CaTlSeCl in R3m, rhombohedral by rVV10 => volume per atom 29.8 Å³ per atom
zinc blende ZnSe in F$\bar{4}$3m, cubic, at 2 GPa by LDA => volume per atom 21.0 Å³ per atom; vs observed: ZnSe (F-43m) at ambient pressure: volume = 22.55 Å³/atom (diffraction)
CaAg$_{2}$GeS$_{4}$ in I222, orthorhombic, -0.75% uniaxial strain along [100] by PBEsol => volume per atom 21.0 Å³ per atom
LuCuGa in P63/mmc by r2SCAN+SOC => volume per atom 17.8 Å³ per atom
LiSrSb in P6$_{3}$/mmc, hexagonal by SevenNet-l3i5+D3(BJ) (machine-learned potential) => volume per atom 26.9 Å³ per atom; vs observed: LiSrSb (Pnma): volume = 27.29 Å³/atom (diffraction)
B4AsP3 in Cm by r2SCAN => volume per atom 12.1 Å³ per atom
HfNbCSn in P$\bar{6}$m2, hexagonal by PET-MAD-S 1.6 (machine-learned potential) => volume per atom 16.6 Å³ per atom
ordered Cd$_{0.5}$Zn$_{0.5}$S$_{0.75}$Se$_{0.25}$ in Cmm2, orthorhombic, +1.2% uniaxial strain along [010] by WC => volume per atom 22.7 Å³ per atom
Rb$_{2}$TeO$_{2}$F$_{4}$ in I4/m, tetragonal by r2SCAN => volume per atom 19.1 Å³ per atom
NiAuIn$_{2}$ in P$\bar{3}$m1, trigonal by PBEsol => volume per atom 19.3 Å³ per atom
Sr$_{2}$CaI$_{6}$ in P$\bar{6}$2m, hexagonal by PBEsol => volume per atom 34.9 Å³ per atom
CrNi2Ag in P4/mmm, at 10 GPa by LDA => volume per atom 11.3 Å³ per atom
La$_{2}$AuAg$_{3}$ in Pmm2, orthorhombic by BLYP => volume per atom 26.9 Å³ per atom
AuCu$_{2}$PS$_{4}$ in I$\bar{4}$2m, tetragonal by PET-OMAD-S+D3(BJ) (machine-learned potential) => volume per atom 17.2 Å³ per atom
PSF$_{3}$ in Pmn2$_{1}$, orthorhombic, at 0.5 GPa by PET-MAD-S 1.6+D3(BJ) (machine-learned potential) => volume per atom 17.0 Å³ per atom
InO in I4/mmm, tetragonal by PBEsol => volume per atom 18.2 Å³ per atom
Ca$_{2}$Rh$_{2}$Hg in Immm, orthorhombic by PBEsol => volume per atom 21.0 Å³ per atom
MgZnTe2 in P3m1 by r2SCAN => volume per atom 31.1 Å³ per atom
Sn3SiGe4 in Cm by PBEsol => volume per atom 26.8 Å³ per atom
CaMnCr$_{4}$Se$_{8}$ in F$\bar{4}$3m, cubic, -0.5% uniaxial strain along [111] by HSE06 => volume per atom 23.0 Å³ per atom
Sc$_{3}$Ir$_{2}$Cu in P4/mmm, tetragonal by r2SCAN => volume per atom 16.8 Å³ per atom
MgGa5 in P-62m by AM05 => volume per atom 18.0 Å³ per atom
MgCN2 in Pnma, at 6 GPa by PET-OMat-S (machine-learned potential) => volume per atom 10.2 Å³ per atom
ZrSSe in P21/m by rVV10 => volume per atom 24.7 Å³ per atom